First-principles data

When Ca5NbN4F2 in Amm2 is calculated with r2SCAN meta-GGA, the cell parameter a is 6.989 Å, the b-axis length is 9.611 Å and the length of lattice vector c is 5.784 Å. When substitutional Co on the Ni site (site 2 of 3) in Pd-Ni compound PdNi6 in R-3m (16.7% Co doping) is calculated with DFT (PBEsol), the cell parameter a is 2.518 Å, the length of lattice vector c is 42.57 Å, the avg. dopant–NN distance (12 neighbors) is 2.476 Å and the volumetric strain based on volume per atom is 0.030 %. When substitutional Pd on the In site in B1 indium(III) nitride (25% Pd doping) is calculated with r2SCAN meta-GGA, the cell parameter a is 4.598 Å, the avg. dopant–NN distance (6 neighbors) is 2.299 Å and the volumetric strain based on volume per atom is -3.645 %. We ran r2SCAN meta-GGA on Sr2HfTiO6 (strontium hafnium titanium oxide) in C2/m and found that its cell parameter a is 9.775 Å, its b-axis length is 5.653 Å and its length of lattice vector c is 5.680 Å. We ran r2SCAN meta-GGA on Ga6P2AsSb3 in P3m1 and found that its cell parameter a is 4.128 Å and its length of lattice vector c is 20.26 Å. When TiAl3-type Pd3In is calculated with r2SCAN meta-GGA, the cell parameter a is 4.124 Å and the length of lattice vector c is 7.521 Å. Experimentally, Pd3In (I4/mmm) has a = 4.1, c = 7.476 Å. We ran r2SCAN meta-GGA on AuAsTe in C2/m and found that its cell parameter a is 11.81 Å, its b-axis length is 3.858 Å, its length of lattice vector c is 6.961 Å, its volumetric mass density is 8.623 g/cc, its mean nearest-neighbour (NN) spacing is 2.555 Å and its β angle of the conventional unit cell is 104.1 degrees. We ran r2SCAN meta-GGA on substitutional Mn on the Cu site in Cu-Sn compound Cu3Sn in P6_3/mmc (site fraction 1/18) and found that its cell parameter a is 5.540 Å, its length of lattice vector c is 4.278 Å, its avg. dopant–NN distance (12 neighbors) is 2.726 Å and its volumetric strain based on volume per atom is 1.191 %. We ran r²SCAN+D3(BJ) on substitutional In on the Sn site in HfSnPt2S8 (hafnium tin platinum sulfide) in Cm (site fraction 1/4) and found that its cell parameter a is 23.14 Å, its b-axis length is 3.591 Å, its length of lattice vector c is 6.129 Å, its avg. dopant–NN distance (6 neighbors) is 2.583 Å and its volumetric strain based on volume per atom is -0.942 %. When Ga3Al2P4Sb in Imm2 is calculated with HSE06 hybrid DFT, the cell parameter a is 3.963 Å, the b-axis length is 3.965 Å and the length of lattice vector c is 28.00 Å. When Cu substituting for Pd in PdTeI in P42/mmc (1 in 8) is calculated with r2SCAN meta-GGA, the cell parameter a is 7.960 Å, the length of lattice vector c is 5.728 Å, the avg. dopant–NN distance (6 neighbors) is 2.777 Å and the volumetric strain based on volume per atom is -0.011 %. When substitutional Bi on the Pb site (site 1 of 4) in Pb7S6Te in R-3m (14.3% Bi doping) is calculated with r2SCAN meta-GGA, the cell parameter a is 4.314 Å, the length of lattice vector c is 72.38 Å, the avg. dopant–NN distance (6 neighbors) is 3.012 Å and the volumetric strain based on volume per atom is 0.228 %. When ZrTi2V2N5 (zirconium titanium vanadium nitride) in I4/mmm is calculated with r2SCAN meta-GGA, the cell parameter a is 3.023 Å, the length of lattice vector c is 21.41 Å, the volumetric mass density is 6.090 g/cc, the mean nearest-neighbour (NN) spacing is 2.056 Å and the shortest interatomic distance d_min is 2.034 Å. We ran r2SCAN meta-GGA on the Mg-Ga compound MgGa in Cmcm and found that its cell parameter a is 3.971 Å, its b-axis length is 9.684 Å, its length of lattice vector c is 4.085 Å, its volumetric mass density is 3.976 g/cc, its mean nearest-neighbour (NN) spacing is 2.629 Å and its shortest interatomic distance d_min is 2.534 Å. We ran r2SCAN meta-GGA on the La-Ni-Zn compound LaNi4Zn2 in I4/mmm and found that its cell parameter a is 6.253 Å and its length of lattice vector c is 5.065 Å. When Sc substituting for Ca in Ca2RuH6 in Fm-3m (1 in 8) is calculated with r2SCAN meta-GGA, the cell parameter a is 7.114 Å, the avg. dopant–NN distance (12 neighbors) is 2.411 Å and the volumetric strain based on volume per atom is -2.950 %. When Ge substituting for Si in NpPd2Si2 in I4/mmm (1 in 10) is calculated with DFT (PBEsol) (remark: not the ground state), the cell parameter a is 4.027 Å, the length of lattice vector c is 10.26 Å, the avg. dopant–NN distance (5 neighbors) is 2.487 Å and the volumetric strain based on volume per atom is 0.714 %. We ran r2SCAN meta-GGA on scandium monotelluride in Fm-3m and found that its cell parameter a is 5.893 Å, its volumetric mass density is 5.601 g/cc, its mean nearest-neighbour (NN) spacing is 2.946 Å and its average distance from Te to its 6 nearest neighbors is 2.946 Å. Experimentally, ScTe (hexagonal, P63/mmc) has a density of 5.65 g/cm³ (298 K). We ran r2SCAN meta-GGA on BaIrAlO6 (barium iridium aluminum oxide) in P312 and found that its cell parameter a is 5.094 Å, its length of lattice vector c is 5.683 Å, its volumetric mass density is 5.883 g/cc, its mean nearest-neighbour (NN) spacing is 1.981 Å and its shortest interatomic distance d_min is 1.890 Å. When SnPtS3Te in Cm is calculated with r²SCAN+D3(BJ), the cell parameter a is 24.93 Å, the b-axis length is 3.691 Å and the length of lattice vector c is 6.393 Å. When La2Ni3IrGe4 (lanthanum nickel iridium germanide) in P-4m2 is calculated with DFT (PBEsol), the cell parameter a is 4.145 Å and the length of lattice vector c is 9.889 Å. We ran DFT (PBEsol) on substitutional Ta on the Hf site in Hf2Co3NiSi4 (hafnium cobalt nickel silicide) in P-4m2 (site fraction 1/8) and found that its cell parameter a is 3.677 Å, its length of lattice vector c is 9.589 Å, its avg. dopant–NN distance (16 neighbors) is 2.921 Å and its volumetric strain based on volume per atom is -0.585 %. We ran HSE06 hybrid DFT on As substituting for Mg in MgSiO3 post-perovskite in Cmcm (1 in 6) and found that its cell parameter a is 2.692 Å, its b-axis length is 9.409 Å, its length of lattice vector c is 6.712 Å, its avg. dopant–NN distance (8 neighbors) is 2.313 Å and its volumetric strain based on volume per atom is 5.110 %. We ran r2SCAN meta-GGA on substitutional Y in fcc gold (site fraction 1/27) and found that its cell parameter a is 4.149 Å, its avg. dopant–NN distance (12 neighbors) is 2.948 Å and its volumetric strain based on volume per atom is 1.889 %.